First-principles data

Compound	Space group	Case	measured	Method	Remark	Result
tetragonal PtAgCu6	P4/mmm	-	-	MACE-MPA-0 (machine-learned potential)	-	lowest ω_opt(Γ) (< 0 if imaginary) 90.81 1/cm
BaSnF6	R-3m	-	-	HSE06	-	calculated min. direct gap 7.553 eV
tetragonal ordered Mg0.5Zn0.5S	I-42d	+1% strain applied along the [110] axis	-	r²SCAN	without LO-TO splitting	ω_max(Γ) 353 1/cm
rhombohedral K2RbBiF6	R3	(11-20)-plane biaxial strain: +2%	-	PBEsol	without LO-TO splitting	ω_max(Γ) 413 1/cm
Mg2NiAg3	R-3m	on the lattice of Mg2NiCu3	-	HSE06	-	lowest ω_opt(Γ) (< 0 if imaginary) -97.62 1/cm
Rh2SnPb3	Pn-3m	-	-	HSE06	-	calculated E_gap 0.00 eV
Fe7Ni	Im-3m	-	-	EAM (force field)	-	lowest ω_opt(Γ) (< 0 if imaginary) 106.3 1/cm
rhombohedral In2BiSe	R-3m	-	-	r²SCAN	-	Debye temperature from elastic constants 162.1 K
tetragonal BaCdIn3	I-4m2	+1% strain applied along the [100] axis	-	SG4	-	density of states N(E) averaged over approximately EF ± 0.2 eV 0.358 states/eV per atom
orthorhombic KAgO2	Pmmm	-	-	SevenNet-l3i5+D3(BJ) (machine-learned potential)	without LO-TO splitting	ω_max(Γ) 539 1/cm
cubic LiTaRuPb	F-43m	-	-	HSE06	-	calculated E_gap 1.42 eV
MgY2SnO6	R-3	-	-	r²SCAN	-	ρ 5.560 g/cm^3; average nearest-neighbor distance ⟨dNN⟩ 2.088 Å; cell length a 5.570 Å; lattice parameter c 13.90 Å; avg. NN distance at the Y site (3 neighbors) 2.208 Å
rhombohedral SrRhF6	R-3	-	-	PBEsol	-	polycrystalline transverse sound velocity 1.492 km s⁻¹; Debye temperature from elastic constants 186.4 K
Nb2O2IBr3	P1	-	-	r²SCAN	doubtful: it includes the strain energy of another functional's geometry	formation energy per atom -1.79 eV atom⁻¹
rock-salt InN	Fm-3m	+3% axial strain along [110] at fixed cross-section	InN (F-43m): highest zone-centre phonon = 457 cm⁻¹ (film, Raman scattering)	HSE06	without LO-TO splitting	ω_max(Γ) 287 1/cm
hexagonal Ta3V2N5	P-6m2	-	-	r²SCAN	-	atomic volume 9.9 Å3/atom